{"formula": "Fe2Hf3Ta2O13", "sg": "Cm, No. 8", "xc": "DFT (PBE)", "computed band gap [eV]": 0.07}
{"formula": "YMo2Si2C", "sg": "P4/mmm, No. 123", "xc": "r2SCAN meta-GGA", "density [g/cm³]": 6.21, "energy above competing phases [meV/atom]": 72, "cohesive energy [eV/atom]": 5.86, "states at Fermi level [per eV per atom]": 0.46}
{"formula": "LuY5Pt4", "sg": "P4/mbm, No. 127", "xc": "r2SCAN meta-GGA", "formation energy [eV/atom]": -1.12}
{"formula": "GdFe2Ge2", "sg": "I4/mmm, No. 139", "xc": "r²SCAN+rVV10", "shear modulus [GPa]": 62.1, "Young's modulus [GPa]": 158}
{"formula": "Ce2Ir4Si3P", "sg": "P4mm, No. 99", "xc": "DFT (PBE)", "formation energy [eV/atom]": -1.02}
{"formula": "Ba2TiO4", "sg": "P21/c, No. 14", "xc": "r2SCAN meta-GGA", "magnetic moment [μB/atom]": 0.00}
{"formula": "Mn2PtGa", "sg": "P4/mmm", "xc": "r2SCAN meta-GGA", "density [g/cm³]": 10.55, "energy above competing phases [meV/atom]": -10, "cohesive energy [eV/atom]": 4.28, "states at Fermi level [per eV per atom]": 0.29}
{"formula": "CS3Cl4", "sg": "P-1, No. 2", "xc": "r²SCAN+rVV10", "volume [Å³/atom]": 27.7}
{"formula": "BaMn(SO4)2", "sg": "P321", "xc": "r2SCAN meta-GGA", "largest atomic moment [μB]": 4.26, "magnetisation [T]": 0.00, "lead of parallel spins over the best other order [meV per magnetic atom]": -1}
{"formula": "TlBiF4", "sg": "P-1, No. 2", "xc": "r2SCAN meta-GGA", "magnetic moment [μB/atom]": 0.00}
{"formula": "V2O5", "sg": "P21/m, No. 11", "xc": "r²SCAN+rVV10, harmonic", "lowest optical phonon at Γ (negative if imaginary) by r2SCAN [cm⁻¹]": 18, "highest phonon at Γ without the LO shift by r2SCAN [cm⁻¹]": 1121, "lowest phonon among the waves that double the cell (negative if imaginary) by r2SCAN [cm⁻¹]": 12, "most imaginary phonon (negative, or 0 if there is none) by r2SCAN [cm⁻¹]": 0, "top of the phonon spectrum by r2SCAN [cm⁻¹]": 1123, "mean phonon frequency by r2SCAN [cm⁻¹]": 424, "measured": "V2O5 (layered V2O5 (PDF 41-1426), Pmmn): highest zone-centre phonon = 996 cm⁻¹ (powder, operando Raman spectroscopy)"}
{"formula": "Zr4C3N", "sg": "Pm-3m, No. 221", "xc": "r2SCAN meta-GGA", "magnetic moment [μB/atom]": 0.00}
{"formula": "LiCuMnS2", "sg": "P21/m", "xc": "r2SCAN meta-GGA", "formation energy [eV/atom]": -0.95}
{"formula": "Mn3Fe2O8", "sg": "C2/m, No. 12", "xc": "PBE+U", "largest atomic moment [μB]": 3.52, "magnetisation [T]": 0.00, "lead of parallel spins over the best other order [meV per magnetic atom]": -146}
{"formula": "Ag2ZnO2", "sg": "P41212, No. 92", "xc": "HSE06 hybrid DFT", "computed least direct gap [eV]": 1.31}
{"formula": "CoO", "sg": "P42/mmc, No. 131", "xc": "r²SCAN+U", "largest atomic moment [μB]": 2.50, "magnetisation [T]": 0.00, "lead of parallel spins over the best other order [meV per magnetic atom]": -71, "measured": "CoO (Fm-3m): ordered moment = 3.8 μB (for Co, bulk)"}
{"formula": "Na2GeN2", "sg": "P-4m2, No. 115", "xc": "HSEsol", "formation energy [eV/atom]": 0.04}
{"formula": "MnSe", "sg": "P-43m, No. 215", "case": "transition: Curie", "xc": "PBE+U linear response", "Curie-Weiss temperature by linear response [K]": -1108, "magnon bandwidth by linear response [meV]": 192, "spin-wave stiffness by linear response [meV Å²]": 123, "measured": "MnSe (α, Fm-3m): Curie-Weiss temperature = -361 K (magnetic susceptibility)"}
{"formula": "BeClF", "sg": "Pna21", "xc": "r²SCANh", "computed band gap [eV]": 7.66}
{"formula": "Bi2O3", "sg": "Pmn21, No. 31", "xc": "r²SCAN+rVV10", "volume [Å³/atom]": 18.5, "measured": "Bi2O3 (P-421c): volume = 16.91 Å³/atom (diffraction)"}
{"formula": "Cs2AgScF6", "sg": "Fm-3m, No. 225", "xc": "r2SCAN meta-GGA", "electronic permittivity by r2SCAN": 2.51}
{"formula": "Ca2ScAl3", "sg": "P63/mmc, No. 194", "xc": "r2SCAN meta-GGA", "largest atomic moment [μB]": 0.12, "magnetisation [T]": 0.04, "size of the spin polarisation at Fermi level [%]": 38, "lead of parallel spins over the best other order [meV per magnetic atom]": 6}
{"formula": "KCuTe2", "sg": "Cccm, No. 66", "xc": "r2SCAN meta-GGA", "volume [Å³/atom]": 29.3}
{"formula": "CaGaGeH", "sg": "P3m1, No. 156", "xc": "DFT (PBE)", "volume [Å³/atom]": 17.9, "measured": "volume = 17.90 Å³/atom (diffraction)"}
{"formula": "Hf3Ge2", "sg": "P4/mbm, No. 127", "xc": "DFT (PBE)", "formation energy [eV/atom]": -0.69}
{"formula": "ThOF2", "sg": "P63/mmc", "xc": "HSE06 hybrid DFT", "computed band gap [eV]": 7.15}
{"formula": "LiAgO2", "sg": "Cmme, No. 67", "xc": "r2SCAN meta-GGA", "volume [Å³/atom]": 11.3}
{"formula": "Li6Nd3C", "sg": "I4/mmm", "xc": "r²SCAN+rVV10", "density [g/cm³]": 3.37, "states at Fermi level [per eV per atom]": 0.646}
{"formula": "TaBeGe", "sg": "P63/mmc, No. 194", "xc": "r2SCAN meta-GGA", "shear modulus [GPa]": 97.2, "Young's modulus [GPa]": 247}
{"formula": "Be4Cr3O13", "sg": "P-43m, No. 215", "xc": "r²SCAN+U", "formation energy [eV/atom]": -2.02}
{"formula": "Cs2K4TlP3", "sg": "P1, No. 1", "xc": "HSE06 hybrid DFT", "computed band gap [eV]": 1.34}
{"formula": "NiMn6Cl14", "sg": "P-3, No. 147", "xc": "r²SCAN+U+rVV10", "volume [Å³/atom]": 21.8}